DFT results

| formula | space group | system | theory | remark | magnetic moment [μ_B/atom] | measured |
|---|---|---|---|---|---|---|
| MnCoS2(10-10) | P-3m1 | 8.5 Å slab | DFT (PBEsol) | - | 0.54 | - |
| LaEuV2O8 | I-4m2 | - | DFT (PBEsol) | - | 0.50 | - |
| MnFeNiPt5 | Immm | - | DFT (PBEsol) | - | 1.14 | - |
| B2 CoFe | Pm-3m | - | DFT (r2SCAN) | - | 2.37 | saturation moment per atom = 2.42 μB (magnetization) |
| CoAgCu(1 1 0) | I4mm | 3.7 Å slab | PW91 | - | 0.61 | - |
| L10 FePt | P4/mmm | - | DFT (PBE) | - | 1.61 | net moment = 1.7 μB/atom |
| TiVO4(1 0 0) | P-42_1m | 6.8 Å slab | PW91 | - | 0.16 | - |
| Fe2CoNi | Pmmm | - | DFT (PBE) | - | 1.84 | - |
| Co | - | (0001) thin film, ~8 Å thick, outermost Co replaced by Pd | RPBE | - | 0.95 | - |
| MgCr2Se4 | Fd-3m | - | DFT (PBEsol) | - | 0.86 | - |
| spinel ZnCr2Se4 | - | - | hybrid DFT (HSE06) | - | 0.86 | saturation moment per atom = 0.8571 μB (spinel, 2 K, magnetisation) |
| BaMn2Sb2(1 0 1) | I4/mmm | 8.4 Å slab | DFT (LDA) | not the ground state | 0.78 | - |